formula	symmetry	system	experiment	method	remark	result
CoGa3Ni2	P4/mmm, No. 123	at 4 GPa	-	AM05	-	density of states within about 0.2 eV of the Fermi energy 0.544 states/eV per atom
FrRb3I4	Cmmm	-	-	DD-RSH-CAM	-	calculated smallest valence-to-conduction band gap at the same k-point 6.397 eV
PtAlSn	F-43m	-	-	TPSS	-	density of states within about 0.2 eV of the Fermi energy 0.349 states/eV per atom; mean Fermi velocity ⟨v_F⟩ 9.761 10⁵ m/s
ZrAl2Ga	P4/mmm	on the lattice of ZrZn2Ga	-	BEEF-vdW	-	calculated VBM–CBM gap 0.0 eV
Al3Pd2Y	P6/mmm, No. 191	-	-	PBEsol+SOC	-	density of states within about 0.2 eV of the Fermi energy 0.427 states/eV per atom
Ga6P5Sb	P3m1, No. 156	-	-	r2SCAN meta-GGA	-	mean atomic volume 22 Å³/atom
BeCN2	I-4m2	-	-	DFT-LDA	doubtful	hole effective mass m_h* harmonically averaged over directions 0.730 mₑ
Pt2RhSn	P4/mmm, No. 123	-	-	HSE06 hybrid DFT	-	elastic tensor component C13 174.0 GPa; elastic tensor component C33 342.6 GPa; elastic tensor component C44 97.08 GPa; ν (Hill average) 0.320; longitudinal wave velocity of the polycrystalline aggregate 4.695 km s⁻¹; transverse sound velocity v_t of the polycrystalline aggregate 2.414 km s⁻¹
Au3PbSn2	R32, No. 155	-	-	N12	-	density of states within about 0.4 eV of the Fermi energy 0.360 states/eV per atom
barium triselenide	P-42_1m, No. 113	+1.2% uniaxial strain along [100]	unstrained BaSe3 (P-421m): band gap = 1.6 eV (powder, optical absorption edge)	DFT (PBEsol)	-	calculated VBM–CBM gap 0.9 eV
CsF6KPb	P3m1, No. 156	-3% biaxial strain in the (0001) plane, other dimensions held	-	DFT (PBEsol)	-	static dielectric constant ε_0 12
Al2KLiS4	I-4, No. 82	-	-	r2SCAN meta-GGA	-	mean atomic volume 23 Å³/atom
Se4Sn3Sr	Pm-3m, No. 221	-	-	PBE0	doubtful: the run may have ended in a false, metastable or unconverged electronic or spin state	calculated VBM–CBM gap 0.6 eV
SrCaAl2Si2O8F2	C2	-	-	DFT (PBEsol)	without LO-TO splitting	highest phonon wavenumber at q = 0 (without LO–TO splitting) 939 cm⁻¹
MgSeTe2Zn2	P3m1, No. 156	-	-	revTPSS	-	hole effective mass m_h* harmonically averaged over directions 0.289 mₑ
InLa5	P4/mmm, No. 123	-	-	DFT (PBEsol)	-	mean atomic volume 32 Å³/atom